Formula & Symmetry & System & Method & Remark & Result & measured \\
\hline
(100)-oriented Cu1 F1 Se1 Sr1 surface & P4/nmm, No. 129 & 8.0 Å thick film & DFT-PBEsol & - & specific surface energy 0.56 J/m2 & - \\
BaPdSn & P213 & (001) surface, 14.2 Å film & DFT (r2SCAN) & - & density of states within about 0.2 eV of the Fermi energy 0.487 states/eV per atom & - \\
S5 Ta2 & C2/c, No. 15 & - & DFT (r2SCAN) & - & average nearest-neighbor distance around Ta (CN = 6) 2.492 angstrom & - \\
SrY2Ni4Ga2 & C2/m & - & MACE-MPA-0 (machine-learned potential) & - & heat of formation -0.49 eV/atom & - \\
Pd3 Pt12 V1 & P4/mmm, No. 123 & - & PET-OMat-S (machine-learned potential) & - & G$_{H}$ 57.24 GPa; modulus of elasticity (Hill average) 158.4 GPa; elastic stiffness constant C$_{11}$ 272.3 GPa; elastic stiffness constant C$_{12}$ 206.0 GPa; elastic stiffness constant C$_{13}$ 201.7 GPa; elastic stiffness constant C$_{33}$ 276.0 GPa & - \\
orthorhombic gadolinium scandium oxide & - & - & HISS & - & mean atomic volume 12.4 Å^3/atom & volume 12.47 Å³/atom (diffraction) \\
Nb5Te4 & I4/m & - & hybrid DFT (HSE06) & - & density of states within about 0.4 eV of the Fermi energy 0.442 states/eV per atom & - \\
(110)-oriented F4 Mg1 Mn1 surface & C2/c, No. 15 & 9.2 Å thick film & DFT (r2SCAN) & - & total magnetic moment per atom 0.83 μB per atom & - \\
(010)-oriented As1 Ga5 P2 Sb2 surface & Imm2, No. 44 & 8.1 Å thick film & SG4 & - & electron affinity χ 3.99 eV & - \\
Ba1 Ga4 Pd3 & P4/mmm, No. 123 & $\mathrm{Vac_{Ga}}^{0}$, supercell size: 32 atoms, reference: pure elements & PET-OMat-S (machine-learned potential) & - & E$_{f}$ 1.41 eV & - \\
O4 Ta1 Ti1 & P2$_{1}$/c, No. 14 & - & DFT-PBEsol & - & longitudinal wave speed c$_{L}$ in a polycrystal 6.941 km/s; isotropic aggregate V$_{S}$ 3.630 km/s; θ$_{D}$^el 541.7 K & - \\
Cd1 Cl4 S2 Sn2 Zn1 & C2/m, No. 12 & - & r2SCAN+rVV10 & - & mean atomic volume 23.5 Å^3/atom & - \\
Sc6As5Se & C2/m & neutral Sc interstitial, 36-atom cell & optB88-vdW & - & density of states within about 0.4 eV of the Fermi energy 0.396 states/eV per atom & - \\
PtAu & Cmmm & (100) surface, 5.6 Å film & r2SCAN+SOC & - & E$_{vac}$ − E$_{F}$ 5.06 eV & - \\
Al1 Au4 & I4/m, No. 87 & $\mathrm{Vac_{Al}}^{0}$, periodic cell with 25 atoms & DFT (r2SCAN) & - & density of states within about 0.4 eV of the Fermi energy 0.270 states/eV per atom & - \\
Co4 Fe2 Mn1 Pd2 & P3m1, No. 156 & $\mathrm{Ni_{Pd}}$ (site 2 of 2), 25% Ni-doped & MS-PBEl & - & density of states within about 0.4 eV of the Fermi energy 0.792 states/eV per atom; spin polarisation in the vicinity of the Fermi level -54.69 %; net magnetic moment of the simulation cell (spin only) 34.99 μB; largest atomic spin magnetic moment 3.433 μB & - \\
Ni4ZnO5 & - & (001) film, about 7 Å thick ({110} on the underlying cubic axes), with Mn for the outermost Ni & DFT (r2SCAN) & - & total magnetic moment per atom 1.40 μB per atom & - \\
MoSeTe & Pnnm & - & rVV10 & - & lowest optical-branch frequency at the BZ center (negative for an imaginary mode) 19.68 cm^-1 & - \\
(110)-oriented potassium astatide surface & Fm$\bar{3}$m, No. 225 & 12.7 Å thick film & hybrid DFT (HSE06) & - & IP 5.67 eV & - \\
SnPb5S3Te3 & Cm & - & M11 & - & E$_{onset}$ (α = 10 μm⁻¹) 5.861 eV; spectral reflectance at 589 nm 21.84 %; 589 nm refractive index 2.755; Im(ñ) at 589 nm 0.000; 193 nm refractive index 4.805; Im(ñ) at 193 nm 0.684 & - \\
Cs5 Hg19 & I4/m, No. 87 & $\mathrm{Au_{Hg}}$ (4-fold site), substitution level 1/19 & WC & - & density of states within about 0.4 eV of the Fermi energy 0.366 states/eV per atom & - \\
Al1 Cr2 O6 Sc1 & R3, No. 146 & $\mathrm{Vac_{Sc}}^{0}$, periodic cell with 40 atoms & hybrid DFT (HSE06) & - & computed widest DOS gap near the Fermi level E$_{F}$ 1.791 eV; computed HOMO-LUMO gap 1.230 eV; net magnetic moment of the simulation cell (spin only) 21 μB; largest atomic spin magnetic moment 2.899 μB & - \\
Au1 Ga2 Pd1 Sr1 & Cmme, No. 67 & $\mathrm{Au_{Ga}}^{0}$ (4-fold site), supercell size: 30 atoms, reference: pure elements & hybrid DFT (HSE06) & doubtful: it includes the strain energy of another functional's geometry & E$_{f}$ 0.29 eV & - \\
ordered Hg$_{0.25}$Zn$_{0.75}$Se & P3m1, No. 156 & - & DD-PBE0 & - & computed widest DOS gap near the Fermi level E$_{F}$ 1.095 eV; computed HOMO-LUMO gap 1.095 eV & - \\